Task: estimate the HSE result for the Zr-Ta-Mo compound ZrTa2Mo6 (P-31m, #162).
Answer: formation energy -0.04 eV atom⁻¹

Task: estimate the GGA-PBEsol result for the Mg-Ni-In compound Mg2Ni3In (R-3m, #166).
Answer: elastic stiffness constant C33 200.9 GPa, elastic stiffness constant C44 52.17 GPa, ħω_p (directional average) 3.576 eV, ħω_p,ab 3.097 eV, free-carrier plasma energy in the c direction 4.379 eV and (ρλ)_avg over directions 15.19 10⁻¹⁶ Ω m²

Q: What does MS2 give for the Y-Ru-Ga compound YRu2Ga3 (P6/mmm, #191)?
A: The formation energy is -0.47 eV atom⁻¹.

Q: What does GGA-PBEsol give for ZnAgCuGeS4 (I-4, #82) (+1.12% shear strain between [110] and [001])?
A: The lowest zone-center optical phonon frequency (negative if imaginary) is 57.67 1/cm.

Q: What does HSE06+D3(BJ) give for Ga3TeSe2 (Cm, #8)?
A: The formation energy is -0.56 eV atom⁻¹.

Task: estimate the HSE12s result for Mo3B4 (molybdenum boride) (Immm, #71).
Answer: cell volume per atom 9.4 Å^3/atom

Task: estimate the GGA-PBEsol result for Al2Se2Te (I41md, #109) (-4.5% uniaxial strain along [100]).
Answer: lowest zone-center optical phonon frequency (negative if imaginary) 46.65 1/cm, average electronic part of the relative permittivity 6.488 and mean long-wavelength refractive index 2.547

Q: What does HSE give for MoReSi (P-62m) (remark: doubtful: it includes the strain energy of another functional's geometry)?
A: The formation energy is -0.22 eV atom⁻¹.

Q: What does HSE give for the Cu-Ir compound CuIr3 (Cmmm, #65)?
A: The cell volume per atom is 13.6 Å^3/atom.

Task: estimate the PET-OMat-S (machine-learned potential) result for HfNb2TaN4 (hafnium niobium tantalum nitride) (P3m1, #156) (remark: without LO-TO splitting).
Answer: highest phonon wavenumber at q = 0 (without LO–TO splitting) 650 1/cm

Q: What does rev-vdW-DF2 give for the Sc-Cu-Ni compound Sc3CuNi2 (P4/mmm, #123)?
A: The formation energy is -0.46 eV atom⁻¹.

Task: estimate the HSE result for the Ir-Pd-Ga compound Ir2PdGa3 (P4/mmm, #123).
Answer: D(E) averaged from about 0.2 eV below to about 0.2 eV above EF 0.191 states/eV per atom

Q: What does GGA-PBEsol give for BeCdSe2 (beryllium cadmium selenide) (Pmn21, #31)?
A: The total (electronic + ionic) dielectric constant is 10.0.

Q: What does r²SCAN give for scandium(III) sulfide (Sc2S3) (Immm, #71) (remark: without LO-TO splitting)?
A: The highest phonon wavenumber at q = 0 (without LO–TO splitting) is 327 1/cm.

Task: estimate the GGA-PBEsol result for the Ca-Ir-Pt compound Ca2IrPt3 (R-3m, #166) (remark: without LO-TO splitting).
Answer: highest phonon wavenumber at q = 0 (without LO–TO splitting) 229 1/cm

Task: estimate the PET-OMAD-S (machine-learned potential) result for the Zr-Hf-In compound Zr2HfIn3 (P4/mmm, #123).
Answer: polycrystalline shear modulus in the Voigt-Reuss-Hill approximation 47.10 GPa, VRH Young's modulus 122.0 GPa, elastic stiffness constant C11 154.4 GPa, elastic stiffness constant C12 64.78 GPa, elastic stiffness constant C13 77.47 GPa and elastic stiffness constant C33 141.9 GPa

Task: estimate the vdW-DF-cx result for GaBNP (P3m1, #156) (-4.5% biaxial strain in the (10-10) plane, other dimensions held).
Answer: total energy per atom referenced to zero strain 72.31 meV per atom and direction-averaged in-plane stress σip (positive for tension) -23.75 GPa

Q: What does r2SCAN+D4 give for Bi2Cu2O2SSe (P4mm, #99)?
A: The formation energy is -0.82 eV atom⁻¹.

Task: estimate the TASK result for nickel diarsenide (NiAs2) (C2/c, #15) (on the lattice of PdAs2).
Answer: computed direct gap Eg,dir 0.427 eV
As measured, unstrained NiAs2 (β, rammelsbergite, marcasite type, Pnnm) has a band gap of 0.05 eV (ceramic, approximate thermal gap from 400-500 K data, sintered sample, resistivity versus temperature).

Q: What does AFQMC give for zinc-blende AlAs (F-43m)?
A: The bulk elastic modulus is 79 GPa.
Experimentally, it has a bulk modulus of 74 GPa (X-ray diffraction in a diamond anvil cell).

Task: estimate the evGW0@r2SCAN result for chalcopyrite magnesium silicon arsenide (I-42d, #122).
Answer: computed direct gap Eg,dir 1.861 eV
Experiment gives it an optical gap of 1.83 eV (at an unstated temperature).

Task: estimate the r2SCAN+D3(BJ) result for InTe (C2/m).
Answer: calculated density 5.637 g cm⁻³, ⟨dNN⟩ 2.811 angstrom, cell length a 18.40 angstrom, unit-cell edge length b 4.323 angstrom, c lattice constant 11.01 angstrom and lattice parameter β (conventional cell) 101.8 degrees
When InTe (I4/mcm) is measured, the density is 6.29 g/cm³ (298 K).

Q: What does MACE-MPA-0 (machine-learned potential) give for dhcp Pd (P63/mmc) (-1.6% uniaxial strain along [11-20])?
A: The lowest zone-center optical phonon frequency (negative if imaginary) is 52.59 1/cm.

Q: What does r2SCAN+D3(BJ)-ATM give for Al2Si2O7 (C2/m, #12)?
A: The total (electronic + ionic) dielectric constant is 14.7.

Task: estimate the HSE result for TaSi2 (Cmcm) (on the lattice of HfSi2).
Answer: lowest zone-center optical phonon frequency (negative if imaginary) 43.10 1/cm

Task: estimate the DFT-LDA result for RbCsSc2Te4 (rubidium cesium scandium telluride) (P-6m2, #187).
Answer: electron effective mass 0.70 mₑ

Q: What does PET-MAD-S 1.6 (machine-learned potential) give for Fr2K3Cl5 (C2/m)?
A: The lowest zone-center optical phonon frequency (negative if imaginary) is 26.71 1/cm.

Task: estimate the TM result for baddeleyite (zirconia).
Answer: cell volume per atom 11.7 Å^3/atom
As measured, it has a volume of 11.73 Å³/atom (298 K, diffraction).

Q: What does DFT-LDA give for MgGeBi2 (I-42d, #122) (remark: doubtful: it includes the strain energy of another functional's geometry)?
A: The formation energy is 0.09 eV atom⁻¹.

Q: What does HSE give for AlYPAs (P3m1, #156)?
A: The computed direct gap Eg,dir is 2.011 eV.

Q: What does HSE give for BaPt2P4 (Immm) (remark: without LO-TO splitting)?
A: The highest phonon wavenumber at q = 0 (without LO–TO splitting) is 496 1/cm.

Task: estimate the DFT-LDA result for Zn3HgSeTe2S (Pm, #6).
Answer: formation energy -0.48 eV atom⁻¹